pseudobrookite MgTi2O5 (at 9 GPa) was studied in LDA+U, where its calculated smallest direct gap equals 3.527 eV. In the lab, MgTi2O5 (pseudobrookite, Cmcm) at ambient pressure shows a band gap of 3.4 eV. Within DFT-PBE, PbCl2 [No. 136] is found to have a mean high-frequency relative permittivity of 4.015, a directionally averaged long-wavelength refractive index of 2.004 and a double refraction (ne − no) of 0.050. Experiment gives PbCl2 (Pnma) an electronic permittivity of 4.5 (square of refractive index). Experiment gives PbCl2 (cotunnite, Pnma) a refractive index of 2.217 (at 589 nm). Within PBE+D3(BJ), HfZrCl8 [No. 3] (+1.5% biaxial strain in the (001) plane) is found to have a strain energy per atom of 0.814 meV per atom and an average in-plane stress (σxx + σyy)/2 (tensile > 0) of 0.462 GPa. An atomically thin sheet of NbSSe (on the lattice of MoSSe) was studied in DFT-PBE (remark: doubtful), where its electron work function equals 5.37 eV. LaScO3 [No. 156] was studied in GW (G₀W₀@PBEsol), where its calculated energy band gap equals 5.42 eV. In experiments on LaScO3 (Pnma), the band gap is 6.0 eV (onset of optical conductivity). Within DFT-HSE06, antiperovskite Ca3PbO is found to have a calculated energy band gap of 0.49 eV. Within GLLB-SC, ZrTiO4 [I-4m2] (+4.5% biaxial strain in the (001) plane) is found to have a calculated energy band gap of 3.98 eV. Measurements on unstrained ZrTiO4 (alloy, Pbcn) find a band gap of 3.65 eV (diffuse reflectance at room temperature). Within DFT-PBEsol, an atomically thin sheet of InSbSe3 (remark: doubtful) is found to have an ionisation energy of 5.29 eV. Within SevenNet-l3i5 (machine-learned potential), W3MoO12 [P4] (-2% uniaxial strain along [001]) is found to have an average volume per atom of 14.2 A^3/atom. HFeO2 [No. 2] (at 6 GPa) was studied in LDA+U, where its magnetic moment per atom equals 0.00 μB per atom. Within PBE+U, RbNiGeO4 [No. 33] is found to have an average volume per atom of 16.9 A^3/atom. Within WC, Rb2Sn2H5Br [No. 123] (at 1 GPa) (remark: doubtful) is found to have a density of electronic states g(E) within roughly 0.2 eV on either side of the Fermi level of 0.082 states/eV per atom. Within rVV10, SbNbS4 [No. 187] is found to have a length of lattice vector a of 3.502 angstrom, a unit cell dimension c of 12.33 angstrom, a crystal density of 4.350 g/cm^3 and an average nearest-neighbor distance of 2.607 angstrom. SnO2 [No. 154] was studied in DFT (LDA), where its electron effective mass equals 0.26 m_e. When SnO2 (P42/mnm) is measured, the electron mass is 0.3 m_e (density-of-states). Within DFT-PBEsol, orthorhombic BaH2 is found to have a calculated smallest direct gap of 3.136 eV. Within GFN1-xTB (tight binding), Al3P2As [No. 44] is found to have a θD from elastic constants of 423.7 K.